Compound, Space group, Case, Functional, Remark, Result, measured
(10-10)-oriented Ce2Co12P7 surface, "P-6, No. 174", -, r2SCAN, -, E_surf 1.7 J m-2, -
K2NaBP2, "C2/m, No. 12", -, HSE06, -, theoretical band-gap energy 2.5 eV, -
HfPdSi, Pnma, (112) surface, r2SCAN, -, E_surf 2.1 J m-2, -
LiIn11(PF6)12, "P-3m1, No. 164", -, HSE06, -, theoretical band-gap energy 5.7 eV, -
KGd(CO3)2, P3m1, -, "an estimate of Ce³⁺'s light (PBEsol ΔSCF and a learned potential's force constants, scaled to measurement)", in a strongly distorted host, "estimated E_em (Ce³⁺, 5d→4f) 3.43 eV", -
Li5Ni2Fe5O12, Cm, -, r2SCAN+U, -, largest site-resolved magnetic moment 3.94 μ_B; magnetization 0.00 T; magnetic energy difference ΔE = E_other − E_FM (lowest-energy other order) -144 meV per magnetic atom, -
Zr3Te, "I-4, No. 82", -, HSE06, -, theoretical band-gap energy 0.0 eV, -
CaGa2S4, "Imma, No. 74", -, a fit to the RPA's screening (on r2SCAN's bands), -, inverse screening radius 1.25 Å⁻¹, -
VCoAl, "Cmcm, No. 63", -, PBEsol, -, ΔE_f -0.4 eV atom⁻¹, -
CaW3O9, "P2_1/m, No. 11", -, r2SCAN+U, -, volumetric mass density 7.50 g/cm^3; E_compound − E_competing phases 19 meV per atom; Fermi-level density of states 0.11 per eV per atom, -
YBiO4, "P2/c, No. 13", -, "the study of doping limits (r2SCAN, against HSE06's band edges)", -, p-type Fermi-level pinning energy above the valence-band maximum 1.22 eV; n-type doping limit below the conduction band minimum -0.25 eV, -
Ta2Nb2Ru, "I4/mmm, No. 139", -, r2SCAN, -, volume per atom 17 Å³/atom, -
MgZn2As2, P-3m1, -, r2SCAN, -, volume per atom 19 Å³/atom, -
Cs3YTe3, "C2/m, No. 12", -, r2SCAN, -, volume per atom 54 Å³/atom, -
Ba3Bi5, "Fdd2, No. 43", -, r2SCAN, -, volume per atom 40 Å³/atom, -
LaRh2Al3, "P6/mmm, No. 191", -, r2SCAN, -, bulk modulus K 125 GPa, -
Ti6GaSn, "Amm2, No. 38", no spin, r2SCAN, -, ΔE_f -0.3 eV atom⁻¹, -
(01-3)-oriented ScAl7Ti8N16 surface, "P-1, No. 2", -, r2SCAN, -, work function 2.6 eV, -
Bi4Ta2O11, "P-1, No. 2", face: (0 0 1), a search for surface states (r2SCAN), -, theoretical total extent of surface states into the band gap 0.03 eV; theoretical intrusion of filled surface bands into the bulk gap 0.03 eV; theoretical extent of unoccupied surface states into the band gap 0.00 eV, -
VF4, "P2_1/c, No. 14", -, r2SCAN, -, magnetic moment 0.0 Bohr magnetons per atom, -
ordered CdSe0.75S0.25, "Pmn2_1, No. 31", -, r2SCAN+rVV10, -, ΔE_f -0.7 eV atom⁻¹, -
Ca2NI, "P6_3/mmc, No. 194", -, "the study of doping limits (r2SCAN, against HSE06's band edges)", -, n-type doping limit below the conduction band minimum -0.18 eV; p-type Fermi-level pinning energy above the valence-band maximum 1.43 eV, -
alforsite (Ba5(PO4)3Cl), -, -, "PBEsol ΔSCF, scaled to measurement", -, predicted lowest Ce³⁺ 4f → 5d excitation energy 3.78 eV, -
TbZnGe, P63/mmc, -, r2SCAN, -, ΔE_f -0.8 eV atom⁻¹, -
ScZrMnNi3, "R3m, No. 160", -, r2SCAN, -, bulk modulus K 142 GPa, -
Cu2GaBO4, "I-4, No. 82", -, HSE06, -, theoretical direct band gap 1.71 eV; theoretical fundamental gap including spin–orbit effects 1.51 eV, -
K2Se, Pnma, -, r2SCAN+rVV10, -, volumetric mass density 2.62 g/cm^3; E_compound − E_competing phases -171 meV per atom; cohesive energy E_c 2.81 eV atom⁻¹, K2Se (Fm-3m): cohesive energy 2.7 eV per atom (heats of formation); K2Se (phase not stated): density 2.29 g/cm³ (cubic)
CsMnAs, "P4/nmm, No. 129", -, r2SCAN+rVV10, -, bulk modulus K 25 GPa, -
(10-11)-oriented Ti3Nb2Ga3 surface, "P6_3/mcm, No. 193", -, r2SCAN, -, E_surf 2.2 J m-2, -
Y10Sn3Sb3, "P-62m, No. 189", -, r2SCAN+rVV10, -, G 46 GPa; E-modulus 114 GPa, -
ε-Hf3N2, -, -, PBEsol, -, ΔE_f -1.6 eV atom⁻¹, -
Hf5Nb5C9, "Cm, No. 8", no spin, r2SCAN, -, volume per atom 12 Å³/atom, -